Computed values

Q: What does SevenNet-0 (machine-learned potential) give for TiTaAl2 (Pmmm) (at 1.5 GPa)?
A: The volume is 16 Å³ per atom.

Task: estimate the r2SCAN result for bcc Na.
Answer: volume 39 Å³ per atom
Experiment gives it a volume of 39.49 Å³/atom (293 K, diffraction).

Q: What does TPSS give for PbAl2ZrO6 (R32)?
A: The mean electron mass is 1.34 electron masses.

Task: estimate the EAM (force field) result for Cu$_{9}$NiPt$_{2}$ (P4/mmm, #123).
Answer: volume 12 Å³ per atom

Task: estimate the rev-vdW-DF2 result for orthorhombic GeS.
Answer: volume 21 Å³ per atom
In experiments on it, the volume is 20.48 Å³/atom (diffraction).

Q: What does PBE+D3(BJ) give for ordered In$_{0.25}$Ga$_{0.75}$S (P3m1, #156) (remark: without LO-TO splitting)?
A: The top optical phonon is 355 cm⁻¹.

Q: What does PBE give for AlGaO$_{3}$ (R3, #146)?
A: The volume is 10 Å³ per atom.

Q: What does PBE give for ordered PbGe$_{0.5}$Si$_{0.5}$ (R3m, #160)?
A: The lowest optical phonon at the zone centre (negative if imaginary) is 33.10 cm⁻¹.

Q: What does PET-OMAD-S+D3(BJ) (machine-learned potential) give for ordered WS$_{0.75}$Se$_{1.25}$ (P3m1, #156) (P3m1 order with 10% unlike pairs)?
A: The volume is 18 Å³ per atom.

Task: estimate the PET-OMAD-S (machine-learned potential) result for ClCsI$_{2}$Pb (Pmmm, #47) (remark: without LO-TO splitting).
Answer: top optical phonon 120 cm⁻¹

Task: estimate the PBEsol result for CaLiSn (P$\bar{6}$m2, #187).
Answer: volume 24 Å³ per atom

Q: What does r2SCAN give for Cu$_{2}$InO$_{4}$Sc (C2/m, #12) (+2% biaxial strain in the (010) plane)?
A: The longest distance from In to its first shell of neighbours is 2.240 Å and the strain normal to the (010) plane is -1.661 %.

Task: estimate the Stillinger-Weber (force field) result for 24R-ZnS (R3m) (+2% uniaxial strain along [0001], other dimensions held).
Answer: energy relative to the unstrained cell 2.441 meV/atom and uniaxial stress, positive in tension 1.956 GPa

Task: estimate the r2SCAN result for ordered AlP$_{0.25}$Sb$_{0.25}$As$_{0.5}$ (I$\bar{4}$, #82) (+2.4% biaxial strain in the (110) plane).
Answer: hole mass (harmonic mean over directions) 0.262 m_e, energy relative to the unstrained cell 12.94 meV/atom and mean in-plane stress, positive in tension 3.547 GPa

Q: What does MS2 give for Ta3Nb4C7 (C2/m)?
A: The density of states within about 0.4 eV of the Fermi level is 0.320 states/eV per atom.

Task: estimate the PBE+D3(BJ) result for PtSe$_{4}$Ta (C2/m, #12) (at 4 GPa).
Answer: volume 20 Å³ per atom

Task: estimate the vdW-DF-cx result for Ba2SrTi3O9 (Amm2).
Answer: mean electron mass 0.76 electron masses

Q: What does PBE give for GeHf$_{2}$O$_{6}$ (C222, #21) (-2% biaxial strain in the (100) plane)?
A: The theoretical band gap is 4.3 eV.

Q: What does SCAN give for WMo2 (P-3m1) (+1% biaxial strain in the (0001) plane, other dimensions held)?
A: The density of states within about 0.2 eV of the Fermi level is 0.504 states/eV per atom, the mean Fermi velocity is 8.016 10⁵ m/s, the energy relative to the unstrained cell is 6.182 meV/atom and the mean in-plane stress, positive in tension is 6.503 GPa.

Q: What does HSE06 give for ordered Ge$_{0.125}$Si$_{0.875}$ (Cmm2, #35) (at 4.5 GPa)?
A: The theoretical smallest direct gap is 0.852 eV.

Task: estimate the r2SCAN result for SiO2 (Imma) (-0.8% biaxial strain in the (100) plane) (remark: doubtful).
Answer: hole mass (harmonic mean over directions) 1.868 m_e

Task: estimate the PBEsol result for Rb$_{4}$S$_{4}$W (P$\bar{4}$3m, #215).
Answer: energy of formation -0.8 eV per atom

Task: estimate the PBEsol result for TaTiC (P3m1).
Answer: density of states within about 0.2 eV of the Fermi level 0.963 states/eV per atom, mean Fermi velocity 2.718 10⁵ m/s, Drude plasma energy (mean over directions) 4.368 eV, Drude plasma energy (in the basal plane) 4.343 eV, resistivity times mean free path, ρλ (mean over directions) 8.018 10⁻¹⁶ Ω m² and resistivity times mean free path, ρλ (in the basal plane) 8.055 10⁻¹⁶ Ω m²

Q: What does PBE give for Ni2InSb (P21)?
A: The volume is 17 Å³ per atom.

Task: estimate the PBE result for NbPtSe$_{4}$ (P2/m, #10).
Answer: density of states within about 0.2 eV of the Fermi level 0.618 states/eV per atom

Task: estimate the SevenNet-0 (machine-learned potential) result for WMo3N4 (P-6m2).
Answer: energy of formation -0.4 eV per atom

Q: What does PBE+D3(BJ) give for BaZrTe6 (Amm2) (+1.5% biaxial strain in the (001) plane)?
A: The volume is 31 Å³ per atom.

Q: What does PBEsol give for ordered Hf$_{0.75}$Zr$_{0.25}$O$_{2}$ (P$\bar{4}$m2, #115) (+1.5% biaxial strain in the (100) plane)?
A: The mean electron mass is 0.99 electron masses.

Q: What does PBE give for hcp Al (P63/mmc) (+1.5% shear strain between [1-100] and [11-20])?
A: The energy relative to the unstrained cell is 0.177 meV/atom and the shear stress is 0.250 GPa.

Q: What does LDA give for SnTiTe4 (P-3m1)?
A: The density of states within about 0.2 eV of the Fermi level is 0.522 states/eV per atom.

Task: estimate the MS2 result for CSi (P6$_{3}$mc, #186) (+1.6% biaxial strain in the (0001) plane).
Answer: hole mass (harmonic mean over directions) 0.531 m_e
In experiments on unstrained CSi (α, hexagonal, P63mc), the hole mass is 1 m_e.

Q: What does LAK give for C$_{3}$NbTaV (I4mm, #107)?
A: The density of states within about 0.2 eV of the Fermi level is 0.397 states/eV per atom.